Simulation summary

[PW91] Pb4Te3S (space group Pm-3m): volume = 33 Å³/atom
[DFT (PBEsol)] cubic MnW (space group Pm-3m, #221): volume = 13 Å³/atom
[SevenNet-l3i5+D3(BJ) (machine-learned potential)] double perovskite Cs2NaScF6: volume = 18 Å³/atom
[optB88-vdW] rhombohedral indium monoselenide (space group R3m, #160): volume = 31 Å³/atom
[PET-OMat-S (machine-learned potential)] orthorhombic RuPt (space group Pmn21, #31): volume = 15 Å³/atom
[PET-OMAD-S (machine-learned potential)] tetragonal LaNiSi (space group I41md, #109): volume = 20 Å³/atom
[DFT (PBEsol)] α-lithium nitride: volume = 11 Å³/atom; vs experimental value: volume = 11.36 Å³/atom (diffraction)
[MACE-MPA-0 (machine-learned potential)] tetragonal TaNb2C3 (space group I4/mmm, #139): volume = 11 Å³/atom
[r2SCAN+D3(BJ)] orthorhombic NbMo3Se8 (space group Pmm2, #25): volume = 21 Å³/atom
[PET-OMAD-S (machine-learned potential)] monoclinic In3AlGa2P3As3 (space group Cm, #8): volume = 24 Å³/atom
[DFT (PBEsol)] orthorhombic PtNiSi2 (space group Pmn21, #31): volume = 13 Å³/atom
[DFT (PBEsol)] Mg2HfSiAs4 (space group I-4): volume = 25 Å³/atom
[DFT (PBE)] anatase HfO2 (space group I41/amd): volume = 14 Å³/atom; vs experimental value: HfO2 (P21/c): volume = 11.53 Å³/atom (diffraction)
[SevenNet-0 (machine-learned potential)] tetragonal Pb2ZrSnO6 (space group P4mm, #99): volume = 15 Å³/atom
[PET-OMat-S (machine-learned potential)] Ta2HfC3 (space group I4/mmm): volume = 12 Å³/atom
[DFT (PBE)] hexagonal Na3Cl2Br (space group P-6m2, #187): volume = 25 Å³/atom
[SevenNet-l3i5+D3(BJ) (machine-learned potential)] monoclinic In3GaSe3S (space group Cm, #8): volume = 28 Å³/atom
[SevenNet-0 (machine-learned potential)] MgPdO2 (space group R-3m): volume = 11 Å³/atom
[PET-OMat-S (machine-learned potential)] Ni3Sn2Sb2 (space group C2/m): volume = 18 Å³/atom
[DFT (PBEsol)] orthorhombic Ti2TaAl3 (space group Pmmm, #47): volume = 16 Å³/atom
[PET-OMat-S (machine-learned potential)] epsilon-Au3In: volume = 19 Å³/atom; vs experimental value: volume = 17.98 Å³/atom (diffraction)
[MACE-MPA-0 (machine-learned potential)] Li4Cl3Br (space group R-3m): volume = 18 Å³/atom
[SevenNet-l3i5 (machine-learned potential)] double perovskite Sr2LiReO6 (space group Fm-3m, #225): volume = 13 Å³/atom
[PBE+D3(BJ)] Ta2O3Se (space group P3m1): volume = 14 Å³/atom